Calculated properties

HSE06+D3 predicts that orthorhombic SiS2 (Ibam) has a strong-absorption edge at α = 10 × 10⁴ cm⁻¹ of 5.295 eV, a reflectivity at 589 nm of 11.52 %, an optical constant n at 589 nm of 2.028, an Im(ñ) at 589 nm of 0.000, an optical constant n at 193 nm of 2.967 and an Im(ñ) at 193 nm of 0.425.
r2SCAN+D3(BJ) gives elemental chlorine (Cmce, No. 64) a lowest zone-centre optic mode frequency (negative when imaginary) of 47.55 cm-1.
DFT (PBEsol) gives delafossite SmCuO2 an atomic volume of 16 Å3/atom. Experiment gives it a volume of 16.51 Å³/atom (diffraction).
MACE-MPA-0 (machine-learned potential) predicts that PbZn2O3 (Immm, No. 71) has an atomic volume of 13 Å3/atom.
HSE06+D3(BJ) predicts that C12H12N2Te2 (P-1) (+2.4% uniaxial strain along [001], other dimensions held) has a theoretical energy band gap of 2.2 eV.
DFT-LDA predicts that Cd2SSe (P4/mmm, No. 123) has a heat of formation of -0.5 eV atom⁻¹.
DFT (PBEsol) predicts that V5CdC2 (Immm, No. 71) has a heat of formation of -0.3 eV atom⁻¹.
HSE06 hybrid DFT predicts that In2AlSb3 (I4/mmm, No. 139) (+1.5% uniaxial strain along [110]) has a theoretical energy band gap of 0.0 eV.
r2SCAN meta-GGA predicts that Sc4RhCo2Hg (R-3m) (-2.4% biaxial strain in the (0001) plane) (remark: doubtful) has an energy relative to the unstrained structure of 12.17 meV/atom and an average in-plane stress (σxx + σyy)/2 (tensile > 0) of -4.741 GPa.
Hartree-Fock predicts that NiGeO3 (R32) (R32 order with 88% unlike pairs) (remark: not the ground state) has a largest single-site spin moment (m_max) of 1.890 Bohr magnetons.
LMBJ gives Cd3ZnS2Te2 (Pm, No. 6) a direction-averaged hole mass mh (harmonic mean) of 0.386 m_0.
r2SCAN meta-GGA predicts that W3VCrN5 (R3m, No. 160) (at 3 GPa) (remark: not the ground state) has a magnetization M of 0.5 μB/atom.
CHGNet 0.3.0 (machine-learned potential) predicts that CuInTe2 (I-42d) (-2% biaxial strain in the (001) plane) has an atomic volume of 31 Å3/atom. Measurements on unstrained CuInTe2 (I-42d) find a volume of 29.33 Å³/atom (diffraction).
PBEsol+D3(BJ) predicts that Ba2SrS3 (P-3m1, No. 164) has a direction-averaged hole mass mh (harmonic mean) of 0.505 m_0, a G_Hill of 31.03 GPa, a Young's modulus E in the Hill approximation of 78.39 GPa, a second-order elastic constant C11 of 93.27 GPa and a second-order elastic constant C12 of 29.07 GPa.
PET-MAD-S 1.6 (machine-learned potential) gives Na6CdSn2 (C2/m) (-2% biaxial strain in the (100) plane) an atomic volume of 28 Å3/atom.
HSE06 hybrid DFT predicts that Co3Ni5 (P4/mmm) has a theoretical energy band gap of 0.0 eV.
HSE06 hybrid DFT predicts that Al4SnGeTe2 (I-4) (-2.4% uniaxial strain along [110]) has a theoretical direct gap Eg,dir of 1.383 eV, an energy relative to the unstrained structure of 4.205 meV/atom and a uniaxial tensile stress (negative in compression) of -2.004 GPa.
DFT (PBEsol) predicts that GaAl3P2As2 (Amm2, No. 38) (-1.6% biaxial strain in the (010) plane) has an atomic volume of 21 Å3/atom.
AM05 gives SnV2Te4 (C2/m, No. 12) an electronic density of states near the Fermi level (within about 0.2 eV) of 0.574 states/eV per atom.
TASK predicts that Re2SSeTe2 (P3m1, No. 156) has a theoretical energy band gap of 0.0 eV.
mBEEF predicts that Ca2NiN2 (I4/mmm) (+1.2% shear strain between [001] and [110]) has a largest single-site spin moment (m_max) of 1.103 Bohr magnetons.
DFT (PBEsol) gives Pb2RuTaO6 (P4/mmm, No. 123) a magnetization M of 0.1 μB/atom.
r2SCAN meta-GGA gives Au2ZnSiSe2Te2 (C2, No. 5) a transverse sound velocity vt of the polycrystalline aggregate of 1.506 km s⁻¹ and a ΘD (elastic) of 168.5 K.
r2SCAN meta-GGA predicts that Cr3Ir (Pm-3m, No. 221) has a polycrystalline Poisson's ratio ν (Hill average) of 0.334, a longitudinal wave velocity of the polycrystalline aggregate of 6.190 km s⁻¹, a transverse sound velocity vt of the polycrystalline aggregate of 3.091 km s⁻¹ and a ΘD (elastic) of 448.3 K. Experiment gives Cr3Ir (A15, Pm-3n) a Debye temperature of 449 K.